Simulation summary

Tl2Cd3PoTe3 (P21/m) by r2SCAN+rVV10 → formation energy -0.4 eV per atom
LiScZr2Se6 (P-31m) by r2SCAN with spin-orbit coupling → valley splitting of the valence edge in r2SCAN 0.000 meV
CaU3O10 (P-1) by r²SCAN → magnetic moment 0.0 μB per atom
Ba2ScVO6 (Fm-3m), gap: HSE06, wavelength: 589, thickness: 500 by r2SCAN+rVV10 with independent particles and HSE06's gap, at long wavelengths → long-wave refractive index by independent particles 2.35, long-wave birefringence by independent particles 0.000
ZnH2P2O5 (I41) by GGA-PBE → volume 30 Å³ per atom
NiCr2GeO6 (R3) by r2SCAN+U → magnetic moment 0.4 μB per atom
LiYZrO4 (P2/c) by r²SCAN → volume 14 Å³ per atom
MnWO4 (F-43m) by GGA-PBE → volume 28 Å³ per atom; vs experimental value: MnWO4 (P2/c): volume 11.58 Å³/atom (diffraction)
Li3Sc2As3 (R-3m) by r²SCAN → formation energy -1.2 eV per atom
Ra2AcTaO6 (Fm-3m) by HSE → formation energy -3.1 eV per atom
Mg2SnVO6 (P1) by r2SCAN+U → formation energy -2.5 eV per atom
C3S2Cl4 (P-1) by vdW-DF2 → density 1.93 g/cm³
Ba2MnTcO6 (Pnnm) by r2SCAN+U → volume 14 Å³ per atom
RbCu2VS4 (Ama2) by HSE → computed band gap 2.1 eV; vs experimental value: band gap 1.45 eV (optical measurement)
Ce2Y3Sb3 (P4/mmm) by GGA-PBE → formation energy -0.9 eV per atom
La2CoO4 (Ibam) by r2SCAN+U → density 4.89 g/cm³